Simulation summary

r²SCAN run on MoCrReB₆ (P3m1), ISPIN = 1 finished: atomic volume = 8.7 A^3/atom
r²SCAN run on KMnBe₃As₃ (P4mm) finished: atomic volume = 18.4 A^3/atom
r2SCAN+rVV10 run on Zn(OH)F (zinc hydroxide fluoride) (R3m) finished: atomic volume = 10.0 A^3/atom [experiment: Zn(OH)F (Pnma): volume 9.38 Å³/atom (diffraction)]
r2SCAN+rVV10 run on Pb₂P₂Se₆ (lead selenohypodiphosphate) (P3̄1c) finished: atomic volume = 28.6 A^3/atom
r2SCAN+rVV10 run on tetragonal AISe finished: atomic volume = 27.6 A^3/atom [experiment: volume 27.00 Å³/atom (diffraction)]
r2SCAN+rVV10 run on CuSbSe₂ (copper antimony diselenide) (P3̄m1) finished: atomic volume = 21.4 A^3/atom
r2SCAN+rVV10 run on Cs₂Sn₂IBr₅ (Pmc2₁) finished: atomic volume = 39.2 A^3/atom
HSEsol run on RbCdAs (Cmcm) finished: atomic volume = 31.5 A^3/atom